Calculated properties

Task: estimate the PBE0@PBE result for a nanosheet of GeI2 (germanium diiodide).
Answer: calculated E_gap 3.53 eV

Task: estimate the DFT-PBE result for Cu2GaAlO4 (space group P-3m1).
Answer: arithmetic mean of the Voigt and Reuss shear moduli 68.13 GPa, polycrystalline Young's modulus (Hill) 178.8 GPa, second-order elastic constant C11 248.2 GPa, second-order elastic constant C12 77.73 GPa and second-order elastic constant C13 89.45 GPa

Task: estimate the DFT-PBE result for Cr5B4C2 (space group Cmmm).
Answer: net spin moment 0.00 μ_B/atom

Q: What does PBE+D3 give for SrLaGaO4 (strontium lanthanum gallate) (space group I4mm) ((110) plane strained biaxially by +1.5%, remaining dimensions unchanged)?
A: The effective mass of electrons is 0.73 m_e.

Q: What does PBE+D3(BJ) give for Mo4S5Se3 (space group Cm) (biaxially strained by -2.4% in the (100) plane)?
A: The V/N is 17.4 Å³ per atom.

Task: estimate the DFT-PBEsol result for ZnSeO3 (zinc selenite) (space group Pbca) (uniaxial [100] strain of +1.5%).
Answer: unit-cell parameter a 6.288 Å, b-axis lattice constant 11.89 Å, c-axis length 7.250 Å, calculated density 4.713 g/cc, mean nearest-neighbour distance 1.778 Å and shortest bond length from Se to its first coordination sphere 1.714 Å
When ZnSeO3 (Pbca) is measured, a = 6.225, b = 11.976, c = 7.188 Å (diffraction, on the paper's own axes). When unstrained ZnSeO3 (α) is measured, the density is 3.94 g/cm³.

Task: estimate the DFT-PBE result for orthorhombic CaCl2 (space group Pnnm) (-1.2% biaxial strain in the (010) plane) (remark: doubtful: the cell may not be fully relaxed).
Answer: static dielectric constant κ 7.1
As measured, unstrained CaCl2 (deformed rutile, Pnnm) has a static permittivity of 10.5.

Task: estimate the DFT-PBE result for Pb3Hf3N8 (space group Imm2).
Answer: softest optical mode frequency at q = 0 (negative if unstable) 30.65 cm⁻¹

Q: What does PBE+D3 give for InBP2 (space group R3m) (at 6 GPa)?
A: The calculated E_gap is 0.00 eV.

Task: estimate the DFT-PBE result for InGa2AlAs4 (space group Pm).
Answer: unit-cell parameter a 7.169 Å, b-axis lattice constant 4.140 Å, c-axis length 7.174 Å, calculated density 4.803 g/cc, mean nearest-neighbour distance 2.507 Å and conventional unit-cell parameter β 109.4 deg

Task: estimate the r2SCAN+rVV10 result for WMo3S8 (space group P-6m2).
Answer: calculated direct band gap 1.617 eV

Task: estimate the DFT-PBE result for Y2ScInN4 (space group C2/m) (biaxially strained by -1% in the (100) plane).
Answer: first-shell N bond distance (max.) 2.426 Å and strain perpendicular to the (100) plane 0.509 %